DFT results

AgCuF6 (R-3) | r2SCAN+D4 (remark: doubtful) | electron effective mass 2.02 m_e
FePdP (P4/nmm) | LAK | magnetization M 0.40 Bohr magnetons per atom
Zn2CdHgS3Se (Pm), (001) biaxial strain, ε = +2.4% | hybrid DFT (HSE06) | a 6.807 angstrom | lattice constant b 4.108 angstrom | lattice parameter c 6.888 angstrom | ρ 5.335 g/cm3 | avg. NN distance r_NN 2.442 angstrom | distance from cadmium to the closest atom in its first coordination shell 2.572 angstrom
AgP2 (P2_1/c), +2% equibiaxial strain in (100), other strain components zero | GW (G₀W₀@r2SCAN) | calculated VBM–CBM gap 1.12 eV
Mg4HfGe3O12 (P-1) | DD-RSH-CAM | calculated VBM–CBM gap 6.68 eV
BaAuO2 (P6_3/mmc), shear strain of +3.38% between the [0001] and [11-20] directions | DFT (r2SCAN) | D(E) averaged from about 0.2 eV below to about 0.2 eV above E_F 1.558 states/eV per atom | ΔE vs. the undeformed cell 0.449 meV per atom | shear stress 0.180 GPa
Y3Sc2InN6 (P3m1) | DFT (r2SCAN) | formation energy from the elements -1.66 eV/atom
Y4MgZn (P4/mmm) | rSCAN | calculated VBM–CBM gap 0.00 eV
Ta2TiCo9 (P-3m1), (0001) biaxial strain, ε = -3% | PET-MAD-S 1.6 (machine-learned potential) | volume per atom 11.0 Å3/atom
KTlCu2Br4 (I222) | DFT (r2SCAN) | ρ 4.675 g/cm3 | avg. NN distance r_NN 2.523 angstrom | a 7.838 angstrom | lattice constant b 7.844 angstrom | lattice parameter c 7.975 angstrom | mean nearest-neighbor distance d_NN(Br) 2.262 angstrom
Rh2O3(II)-type Ga2O3 | DFT-PBEsol (remark: without LO-TO splitting) | maximum zone-center phonon frequency (no LO-TO splitting) 708 cm^-1; vs measured: Ga2O3 (beta (monoclinic), C2/m): highest zone-centre phonon = 766.2 cm⁻¹ (single crystal, Raman spectroscopy)
ThCr2Si2-type LaPd2As2 | DFT (r2SCAN) | volume per atom 19.6 Å3/atom